AlGaIn2O6 (space group P-6m2) by DFT-PBEsol → unit cell dimension a 3.292 Å, lattice constant c 11.97 Å
K2TaNbO6 (space group P4/mmm), Ru substituting for Nb, 1 in 4 by HSE06@PBE (remark: doubtful) → theoretical largest energy gap near the Fermi level 1.967 eV; vs experiment: undoped KTa0.5Nb0.5O3 (alloy): band gap = 3.6 eV
chalcopyrite magnesium silicon nitride (space group I-42d), (110) slab, 6.5-Å-thick slab by HSE06@PBE → theoretical energy gap 3.58 eV; vs experiment: bulk MgSiN2 (wurtzite-type superstructure, orthorhombic, Pna21): band gap = 5.6 eV (powder, X-ray absorption and emission spectroscopy)
NbTiBa2O6 (space group P4/mmm), neutral Ba vacancy (V_Ba), 30-atom supercell by DFT-PBE → average outward relaxation of the first-neighbor shell around the defect 0.043 Å, maximum atomic displacement in the host lattice 0.221 Å
Sn4Cu (space group Ccce), (110) slab, 5.6-Å-thick slab by DFT-r2SCAN (remark: doubtful: it includes the strain energy of another functional's geometry) → γ_surf 0.33 J/m²
Sn2SiGe3 (space group P3m1), (11-20) slab, H-terminated 4.2 Å slab by PBE+D3 → theoretical energy gap 1.83 eV
PdSeS (space group P21/c) by DFT-PBEsol → density of states N(E) averaged over approximately E_F ± 0.4 eV 0.243 states/eV per atom
Pd3PtGeSi3 (space group Pm) by DFT-PBEsol → E_form -0.62 eV atom⁻¹
MgLi5 (space group P-62m), (10-10) slab, 4.6-Å-thick slab by RPBE → E_vac − E_F 2.37 eV
CsCl-type FeCo by vdW-DF → density of states N(E) averaged over approximately E_F ± 0.2 eV 0.698 states/eV per atom, average v_F 3.918 10⁵ m/s, spin polarization near the Fermi level -56.50 %, highest spin magnetic moment among all atomic sites 2.840 μB; vs experiment: ordered moment = 3 μB (B2, for Fe, ordered alloy, approximate value, polarised neutron diffraction)
zinc-blende GaP (space group F-43m), (110) surface, 11.5 Å film by MACE-MPA-0+D3(BJ) (machine-learned potential) → γ_surf 1.01 J/m²; vs experiment: surface energy = 1.9 J/m² (zinc-blende, (110) face)
Co3Cu (space group I4/mmm), (100) surface, 7.0 Å film by revPBE → magnetization M 1.29 μB/atom
In3GaAl2P6 (space group P3m1) by PBE0 → theoretical largest energy gap near the Fermi level 2.419 eV, theoretical occupied-unoccupied gap 2.419 eV
Ca2AgGa (space group Amm2), (010) surface, 4.1 Å film by PET-OMat-S (machine-learned potential) → γ_surf 0.60 J/m²
LiH (space group Fm-3m), (110) surface, 14.1 Å film by DFT-PBEsol (remark: doubtful) → slab thickness d between the centres of the outermost atoms 12.71 Å, shortest interatomic distance 1.896 Å
PtAuSn8 (space group C222) by PET-MAD-S 1.6 (machine-learned potential) → E_form -0.10 eV atom⁻¹
WNbSe4 (space group P-6m2), neutral W vacancy (V_W), 24-atom supercell by optB88-vdW (remark: doubtful) → density of states N(E) averaged over approximately E_F ± 0.4 eV 0.756 states/eV per atom
RuB2 (ruthenium diboride) (space group Pmmn), (100) slab, 5.7-Å-thick slab by DFT-PBEsol → γ_surf 2.88 J/m²
SnTiSrBaO6 (space group I-4) by SevenNet-l3i5+D3(BJ) (machine-learned potential) → compression modulus 158 GPa
theta-aluminum(III) oxide by HSE06@PBE → theoretical energy gap 6.49 eV; vs experiment: band gap = 7.4 eV (θ)
HfSiSe (space group P4/nmm), neutral Se vacancy, 24-atom cell, from the pure elements by DFT-r2SCAN (remark: doubtful: it includes the strain energy of another functional's geometry) → defect formation enthalpy ΔH_f 4.11 eV
B2PN (space group Cm) by SevenNet-0+D3(BJ) (machine-learned potential) → polycrystalline longitudinal sound velocity 8.808 km/s, shear sound speed (polycrystalline) 5.004 km/s, Debye temperature from elastic constants 822.8 K
Si3GeO8 (space group C2) by revPBE → electron effective mass 0.66 m_e
ZrLuSb (space group I4/mmm), (100) slab, 8.5-Å-thick slab by DFT-PBE → γ_surf 1.29 J/m²